Computed values

According to DFT (PBEsol), a neutral tin vacancy in ordered Si0.5Ge0.25Sn0.25 (P3m1) (36-atom supercell, referenced to the pure elements) (remark: doubtful: it includes the strain energy of another functional's geometry) has a formation energy of 1.25 eV. At the DFT (PBEsol) level, the (001) surface of NaBH4 (P42/nmc) (8.7 Å film) shows an ionization potential of 6.73 eV. At the DFT (PBEsol) level, a two-dimensional crystal of NbHfSe2Te2 (P2/m) (1L) shows an E_vac − EF of 4.79 eV. According to DFT (PBEsol), a neutral magnesium vacancy (site 1 of 3) in ordered Mg0.5Zn0.5O (P3m1) (36-atom supercell, referenced to the pure elements) has a formation energy of 8.65 eV. At the HSE06@PBE level, wurtzite ZnO (P6_3mc) shows a calculated smallest direct gap of 2.466 eV. In the lab, it shows a band gap of 3.44 eV (0 K). According to DFT (PBEsol), ordered AlTa0.5Nb0.5O4 (Cmmm) has an electron band mass of 0.85 m_0. At the PBE+D3(BJ) level, the (110) face of AlN (Fm-3m) (thickness t = 8.6 Å) shows an EA of 3.49 eV. Experiment gives AlN (P63mc) an electron affinity of 1.9 eV. According to DFT (LDA), the (110) surface of Cr3Te (Fm-3m) (4.2 Å film) has an average distance from each atom to its closest neighbor of 2.202 angstrom, a slab thickness between the outermost nuclei of 3.508 angstrom and a separation of the closest pair of atoms of 2.028 angstrom. According to DFT (LDA), CoAuIn2 (Cmmm) (remark: doubtful) has a net magnetization of 0.11 μB per atom. According to DFT (PBEsol), the (0001) face of beta-Sn3N4 (thickness t = 8.6 Å) has an ionization potential of 5.79 eV. When Sn3N4 (Fd-3m) is measured, the ionisation energy is 5.9 eV (film). According to DFT (PBE), Bi substituting for Sn (next to 3 S and 3 Se) in Pb3Sn2S4Se (Cm) (1 in 6) has a substitutional energy of 0.67 eV. According to r2SCAN+D3(BJ), ordered Cd0.25Mg0.75Te (Pm) has a highest Γ-point phonon frequency of the simulation cell of 273.0 cm^-1. According to DFT (PBEsol), RbZnBr3 (P6_3/mmc) has an electron band mass of 0.70 m_0. At the DFT (LDA) level, a neutral zinc vacancy in ordered Cd0.5Zn0.5Se0.5Te0.5 (P3m1) (supercell size: 36 atoms) shows a calculated widest band gap in the vicinity of the Fermi level of 0.732 eV and a calculated occupied-unoccupied gap of 0.000 eV. According to MACE-MPA-0 (machine-learned potential), MgCd4ZnS6 (Pm) has a Voigt–Reuss–Hill shear modulus of 17.47 GPa, a Hill Young's modulus EH of 47.28 GPa, a highest Γ-point phonon frequency of the simulation cell of 327.4 cm^-1, a Poisson's ratio (Voigt–Reuss–Hill average) of 0.353, a speed of sound (longitudinal, polycrystalline) of 4.326 km s⁻¹ and a shear sound speed (polycrystalline) of 2.062 km s⁻¹. According to DFT (LDA), a two-dimensional crystal of ZrCl2 has a calculated band gap of 0.99 eV. At the DFT (r2SCAN) level, a boron-on-carbon substitution in Y2CH2 (P-3m1) (1 out of 6) shows a lattice parameter a of 3.684 angstrom, a c-axis length of 6.025 angstrom, an average of the 6 shortest interatomic distances from the doping site of 2.601 angstrom and a relative variation of the volume per atom of 1.425 %. At the DFT (LDA) level, the (11-20) surface of InGaAlAs3 (P3m1) (8.1 Å film) shows a surface formation energy of 0.73 J/m². According to DFT (PBE), the (11-20) face of Mg2Sn2As3 (R3m) (thickness t = 6.1 Å) has a surface formation energy of 0.46 J/m². At the DFT (PBEsol) level, a neutral gold vacancy in PdAu (R-3m) (biaxially strained by +0.75% in the (0001) plane ({111} in cubic notation), cell of 32 atoms, palladium-rich conditions) (remark: doubtful) shows a formation energy of 1.31 eV. At the PBE+D3 level, the (11-20) surface of PbCdS2 (R-3m) (6.0 Å film) shows an EA of 4.06 eV. According to revPBE, a two-dimensional crystal of BN (P-6m2) (2-layer stack) (remark: doubtful) has an EA of 1.23 eV. Experiment gives BN (cubic, F-43m) an electron affinity of -0.3 eV. According to r2SCAN+D3(BJ), a two-dimensional crystal of ordered In0.75Ga0.25Se (Pm) (2-layer stack) (remark: doubtful) has an EA of 4.50 eV. At the DFT (r2SCAN) level, an antimony-on-germanium substitution in half-Heusler LiAlGe (1 out of 16) shows an electronic DOS in a window of about ±0.4 eV centered on the Fermi energy of 0.091 states/eV per atom.